DFT results

Ga1 Hf2 Nb1 O8 in I-42m, No. 121
functional: PBEsol
cell volume per atom: 10.5 Å³ per atom

BaPtO3 in Pnma
functional: HSE06
computed direct band gap: 3.85 eV
ρ_calc: 8.16 g/cm3
energy relative to the most stable decomposition products: -67 meV/atom

Pt3 Zr1 in R-3m, No. 166
functional: r²SCAN+rVV10
B0: 250 GPa

Ga1 Y1 in Cmcm, No. 63
functional: r2SCAN
cell volume per atom: 23.9 Å³ per atom
measured: volume 23.79 Å³/atom (diffraction)

Ag1 Ca8 Pd7 in Pm-3m, No. 221, (211) slab
functional: PBEsol
surface energy σ: 0.84 J/m^2

Be1 Si1 Ta1 in P6_3/mmc, No. 194, (10-12) slab
functional: r2SCAN
workfunction: 4.66 eV

Cu1 Ga3 P2 Se2 in P-4m2, No. 115
functional: r2SCAN
cell volume per atom: 21.0 Å³ per atom

tin(II) oxide in P31c, No. 159
functional: HSE06, on the structure from r²SCAN+rVV10, of the electrons alone, at long wavelengths
HSE06 birefringence: 0.040
n_HSE06: 2.659
measured: SnO (P4/nmm): refractive index 2.78 (at 589 nm)

Ga19 P7 Se13 in Cm, No. 8
functional: r²SCAN, static, by perturbation theory
static SHG d_max (parallel polarizations): 100.58 pm/V
static Kurtz–Perry effective NLO coefficient dKP: 50.35 pm/V

K3TaNb2B6O18 in Pmn21, (010) surface
functional: r2SCAN
surface energy σ: 0.40 J/m^2

Se2 Te1 in C2/m, No. 12
functional: r²SCAN+rVV10
cell volume per atom: 28.0 Å³ per atom

Fe1 Zn3 in P6_3/mmc, No. 194, (10-10) slab
functional: r2SCAN
surface energy σ: 1.11 J/m^2